First-principles data

Calculations on the (111) C54-titanium disilicide surface with r²SCAN yield a surface energy of 1.6 J/m2.

With r2SCAN+rVV10, we obtain for orthorhombic Cu2SnTe3 in Imm2 a width of the hyperbolic range of photon energy of 0.00 eV, a chroma C* of 6, a lightness L* of 65, a redness a* of -3, a yellowness b* of -5 and a share of sunlight that a flat surface absorbs of 63 %.

With PBEsol+DMFT at 600 K with no U on the anions and a fixed double counting, paramagnetic, from the conductivity under 0.5 eV, we obtain for rhombohedral CuFeO3 in R-3 (double counting: fixed, bands: pbesol, kelvin: 600, wavelength: 633) (remark: as a metal, which may be false) a plasma energy of the conductivity under 0.5 eV by DMFT of 3.74 eV.

Calculations on orthorhombic Pt2MnSi in Cmcm with r²SCAN yield a volume of 15 Å³/atom.

Calculations on CaBi2 in Cmcm with the Boltzmann equation for a metal (r2SCAN, scaled by Ziman's formula, with PBEsol's spin-orbit correction) yield a phonon-limited resistivity at 77 K by Ziman's formula in r2SCAN, with any correction for spin-orbit coupling of 21.17 μΩ cm.

With HSE, we obtain for tetragonal Ag2SiP2 in I-42d (temperature: 300) a lattice thermal conductivity along c at 300 K by the Boltzmann equation in HSE06 of 1.07 W/(m K).

Calculations on Nb2B3 in Cmcm with r²SCAN yield a spin polarisation of the current, negative for the minority spin of 0.00 %, a lowest plasma frequency of any direction of 4.71 eV, a highest plasma frequency of any direction of 6.29 eV, a resistivity times mean free path of 11.1 10⁻¹⁶ Ω m², a resistivity times mean free path, along the best axis of 8.8 10⁻¹⁶ Ω m² and a resistivity times mean free path, along the worst axis of 14.8 10⁻¹⁶ Ω m².

With r2SCAN+rVV10, we obtain for the (-112) triclinic TiSn4O10 surface in P-1 a surface energy of 1.4 J/m2.

With r2SCAN+rVV10, we obtain for Pt2SnBi3 in R-3 a width of the hyperbolic range of photon energy of 0.00 eV, a chroma C* of 1, a lightness L* of 84.4, a redness a* of 0.00, a yellowness b* of 1 and a least plasma energy over polarisations of 2.80 eV.

With anisotropic Eliashberg theory in r2SCAN, we obtain for orthorhombic Y2ZnS in Cmcm a superconducting temperature by anisotropic Eliashberg theory in r2SCAN, with any correction for spin-orbit coupling of 1.2 K.

Calculations on triclinic NaGeTe2 in P-1 with r²SCAN yield a volume of 33 Å³/atom.

Calculations on rhombohedral In3Se2 in R-3m with Meep, on r2SCAN+rVV10 yield a contrast of the mask's dense lines of 94.4 % and a mask's difference in best focus between two pitches of 11.1 nm.

With DD-r2SCANH with spin-orbit coupling, we obtain for monoclinic Cu2Ga2Se3S in C2 a calculated band gap of 1.5 eV. Measurements on CuGaS0.5Se1.5 (alloy, I-42d) find a band gap of 1.87 eV (experimental value quoted from Samanta).

Calculations on rhombohedral Nb3C2 in R-3m with r2SCAN+rVV10 yield a plasma frequency along a of 4.78 eV, a plasma frequency along b of 4.78 eV, a plasma frequency along c of 5.76 eV and a highest plasma frequency of any direction of 5.76 eV.

With r²SCAN, we obtain for the (30-32) hexagonal SrLa2Ga6 surface in P6/mmm a surface energy of 1.1 J/m2.

Calculations on Fe3O2(O2)3 in R-3 with r2SCAN+U yield a largest atomic moment of 3.86 μB, a magnetisation of 0.00 T and a lead of parallel spins over the best other order of -169 meV per magnetic atom.

Calculations on Rb3DyNb2O8 in P-3m1 with r²SCAN yield a density of 4.65 g/cm³ and an energy above competing phases of 1 meV/atom.

With revTPSS, we obtain for monoclinic Ta5W in C2/m a volume of 17 Å³/atom.

With GGA-PBEsol, we obtain for chalcopyrite ZnSnP2 in I-42d (temperature: 300) a lattice thermal conductivity in its best direction at 300 K by the Boltzmann equation in PBEsol of 40.04 W/(m K), a mean lattice thermal conductivity with one isotope of each element at 300 K by the Boltzmann equation in PBEsol of 44.94 W/(m K), a share of the heat-carrying phonons' scattering that is by four-phonon collisions at 300 K by the Boltzmann equation in PBEsol of 19.8 %, a free path beyond which half of the heat is carried at 300 K by the Boltzmann equation in PBEsol of 489.4 nm, a lattice thermal conductivity along a at 300 K by the Boltzmann equation in PBEsol of 38.57 W/(m K) and a lattice thermal conductivity along b at 300 K by the Boltzmann equation in PBEsol of 38.57 W/(m K). Experimentally, it has a thermal conductivity of 4.2 W/(m K) (polycrystal, 300 K, flash thermal diffusivity).

Calculations on tetragonal V8Ru in I4/mmm with r²SCAN yield a bulk modulus of 213 GPa.

With r²SCAN, we obtain for tetragonal Cs2CdSnTe4 in I-42m a lattice thermal conductivity in its best direction at 300 K by the Boltzmann equation in r2SCAN of 1.24 W/(m K).

Calculations on tetragonal In4As3Te in I-42m with r2SCAN+rVV10 yield a net moment of 0.0 μB/atom.

With r²SCAN, we obtain for Fe4Zn5 in I4/mmm a mean ε2 of the transitions between bands from 800 to 2500 nm of 27.1, a mean absorption of a small sphere in water from 700 to 1350 nm of 5.3 μm² per μm³ and a mean absorption of a small sphere in water from 400 to 700 nm of 18.5 μm² per μm³.

Calculations on cadmium silicon phosphide chalcopyrite with HSE yield an electronic permittivity of 8.99, a lowest optical vibration at Γ of 71 cm⁻¹ and a highest vibration at Γ, with the longitudinal shift of 515 cm⁻¹.

Calculations on the (110) cubic Fe13Co3 surface in Pm-3m with r²SCAN yield a surface energy of 2.6 J/m2.

Calculations on Sc2Mg3 in I4/mmm with r2SCAN+rVV10, with independent particles yield a film's extinction coefficient k at 248 nm of 2.36 and a film's refractive index n at 248 nm of 1.35.

Calculations on the (101) orthorhombic UAl surface in Pmma with r²SCAN yield a work function of 3.8 eV.

Calculations on AgC2O2 in P21/c with HSE yield a calculated band gap of 2.8 eV.

Calculations on trigonal Y3As2Te in P-3m1 with r2SCAN+rVV10 yield a shear modulus of 52 GPa and a Young's modulus of 127 GPa.

Calculations on Ta5Rh in C2/m with r2SCAN+rVV10 yield a bulk modulus of 228 GPa.

With HSE, we obtain for trigonal MgHgSeS in P3m1 (temperature: 300) a lattice thermal conductivity in its best direction at 300 K by the Boltzmann equation in HSE06 of 3.87 W/(m K), a mean lattice thermal conductivity with one isotope of each element at 300 K by the Boltzmann equation in HSE06 of 3.34 W/(m K), a share of the heat-carrying phonons' scattering that is by four-phonon collisions at 300 K by the Boltzmann equation in HSE06 of 28.0 %, a free path beyond which half of the heat is carried at 300 K by the Boltzmann equation in HSE06 of 14.3 nm, a lattice thermal conductivity along a at 300 K by the Boltzmann equation in HSE06 of 3.87 W/(m K) and a lattice thermal conductivity along b at 300 K by the Boltzmann equation in HSE06 of 3.87 W/(m K).

Calculations on orthorhombic Nd3AlTe6 in Cmc21 with HSE06+D3 (remark: 4f moments left out) yield a net moment of 0.0 μB/atom.